Computed values

Calculations on Sr2HgCrS4 [P4/mmm] with DFT-PBEsol yield a computed energy gap of 0.39 eV.

Calculations on orthorhombic In2GaPAs2 [Imm2] with MS2 yield a computed energy gap of 0.41 eV.

Calculations on monoclinic Mo4S3Se5 [Pm] (+0.5% [100] uniaxial strain) with GFN1-xTB (tight binding) (remark: doubtful: it relaxed to a cell whose proportions differ from the given one's by over 8%) yield a computed energy gap of 0.96 eV.

With HSE06@PBE, we obtain for HfZr3O8 [C2/c] a computed energy gap of 6.15 eV.

With DFT-PBEsol, we obtain for monoclinic hafnium titanate (HfTiO4) [Pc] (-1.5% (010) biaxial strain, out-of-plane dimension fixed) a computed energy gap of 3.23 eV. Measurements on HfTiO4 (orthorhombic, Pbcn) find an optical gap of 3.42 eV (film, as deposited, indirect allowed transition, XPS Hf:Ti 0.48:0.52, optical absorption).

With PW91, we obtain for tetragonal LiLaBi2 [P4/nmm] (-1.5% [110] uniaxial strain) a computed energy gap of 0.00 eV.

With DFT-HSE06, we obtain for trigonal Hg6S2Se3Te [P3m1] (+2% (0001) biaxial strain, out-of-plane dimension fixed) a computed energy gap of 0.00 eV.

With MS2, we obtain for orthorhombic LaMoP3 [Ama2] (pressure: 2 GPa) a computed energy gap of 0.00 eV.

With DFT (LDA), we obtain for Cr2MnSb3 [P-3m1] (+1% biaxial strain in the (0001) plane) a computed energy gap of 0.00 eV.

With optB86b-vdW, we obtain for InGaAl2N4 [I-4] (+2.4% uniaxial strain along [100]) a computed energy gap of 1.96 eV.

Calculations on Li2HfO3 [C2/m] with DFT-HSE06 yield a computed energy gap of 6.28 eV.

With RPBE, we obtain for CuTlO2 [P4/mmm] (at 12 GPa) a computed energy gap of 0.00 eV.

With DFT-PBE, we obtain for GdGaGe [P-6m2] a computed energy gap of 0.00 eV.

Calculations on rhombohedral MgZnO2 [R-3m] ((0001) biaxial strain, ε = +1%) with DFT-PBEsol yield a computed energy gap of 2.51 eV. In the lab, Mg0.5Zn0.5O (alloy) shows a band gap of 4.5 eV (film).

With GW (G₀W₀@PBE), we obtain for GeSi2O6 [C2] a computed energy gap of 7.58 eV.

Calculations on Nb3MoCrN5 [P3m1] (at 9 GPa) with DFT-PBEsol yield a computed energy gap of 0.00 eV.

Calculations on monoclinic AgCu7O4 [C2/m] ((001) biaxial strain, ε = +4.5%) with DFT-PBEsol yield a computed energy gap of 0.44 eV.

With DFT-r2SCAN, we obtain for tetragonal Ba2PbSnO6 [P4/mmm] ((001) biaxial strain, ε = -1%) a computed energy gap of 0.00 eV.

Calculations on hexagonal Li6CSe [P-6m2] (pressure: 9 GPa) with PBEsol+D3(BJ) yield a computed energy gap of 0.00 eV.

With DFT-HSE06, we obtain for hexagonal SnMoS4 [P-6m2] a computed energy gap of 0.46 eV.

With DFT-r2SCAN, we obtain for hexagonal boron phosphide (BP) [P-6m2] ((0001) biaxial strain, ε = +2%) a computed energy gap of 0.83 eV. Measurements on unstrained BP (zinc blende, F-43m) find a band gap of 2.0 eV.

With PBE+D2, we obtain for γ-copper(I) iodide [F-43m] a computed energy gap of 1.27 eV. Experiment gives CuI (F-43m) a band gap of 3.1 eV (approximate value).

With HSE06@PBE, we obtain for BaAl2HfO6 [P4/mmm] a computed energy gap of 3.84 eV.

Calculations on c-boron arsenide with GW (G₀W₀@PBE) yield a computed energy gap of 1.84 eV. When it is measured, the band gap is 1.83 eV (zincblende, single crystal, UV-Vis transmission).

With PBE+D3, we obtain for monoclinic SnPI [Cm] (+2.25% [010]/[001] shear strain) a computed energy gap of 0.47 eV.

Calculations on monoclinic Sb4S2TeSeI4 [Pm] with HSE06@PBE yield a computed energy gap of 1.65 eV.

Calculations on cubic titanium dioxide (TiO2) [Fd-3m] with DFT-HSE06 yield a computed energy gap of 4.81 eV. As measured, TiO2 (phase not stated) has a band gap of 3.0 eV (298 K).

With HSE06@PBE, we obtain for tetragonal AgBiO2 [P4mm] a computed energy gap of 1.15 eV.

With DFT-r2SCAN, we obtain for Hf3Nb3C2N4 [C2/m] (C2/m order with 33% unlike pairs) a computed energy gap of 0.00 eV.

With revPBE+D3(BJ), we obtain for monoclinic indium monosulfide (InS) [C2/m] a computed energy gap of 0.57 eV. In the lab, InS (orthorhombic, Pnnm) shows a band gap of 1.9 eV.

With HSE06@PBE, we obtain for HfSnO4 [P-3m1] (+2% biaxial strain in the (0001) plane, other dimensions held) a computed energy gap of 3.23 eV.

With HSE06@PBE, we obtain for rhombohedral strontium nitride chloride (Sr2NCl) [R-3m] ((0001) biaxial strain, ε = -1.5%) a computed energy gap of 3.02 eV.